Formula & Space group & Theory & Volume [Å³ per atom] & experimental value \\
\hline
Cs2F6RuTl & Fm-3m, No. 225 & r2SCAN & 20.0 & - \\
Se2Te & P21212, No. 18 & r²SCAN+D3 & 30.1 & - \\
Br6Cs2MnTi & P4/mmm, No. 123 & r²SCAN+U+rVV10 & 31.3 & - \\
wurtzite-stannite Ag2GeS4Zn & - & r2SCAN & 21.5 & - \\
C2Ni6Sr & Fd-3m, No. 227 & r²SCAN+rVV10 & 12.9 & - \\
AsCeLa & I4/mmm, No. 139 & r2SCAN & 27.2 & - \\
caesium hexafluoroarsenate & R-3m, No. 166 & r2SCAN & 17.5 & - \\
Ba2F12K2V3 & P3, No. 143 & r²SCAN+rVV10 & 14.3 & - \\
VSiB & Pmmm & r2SCAN & 10.0 & - \\
TlAl3Te5 & Cc & r2SCAN & 35.9 & - \\
Ca3La3Au8 & R3 & r2SCAN & 24.6 & - \\
LuP2Ru2 & I4/mmm, No. 139 & r2SCAN & 15.1 & - \\
Cl4NaTl & P21/c, No. 14 & r2SCAN & 27.0 & - \\
mercury(II) selenide & P3221, No. 154 & PBE & 30.0 & HgSe (F-43m): volume 27.98 Å³/atom (diffraction) \\
S3TlU & Pnma, No. 62 & r²SCAN+rVV10 & 26.7 & - \\
CFO3RbSr & P-6m2, No. 187 & HSE06 & 16.8 & volume 16.65 Å³/atom (293 K, diffraction) \\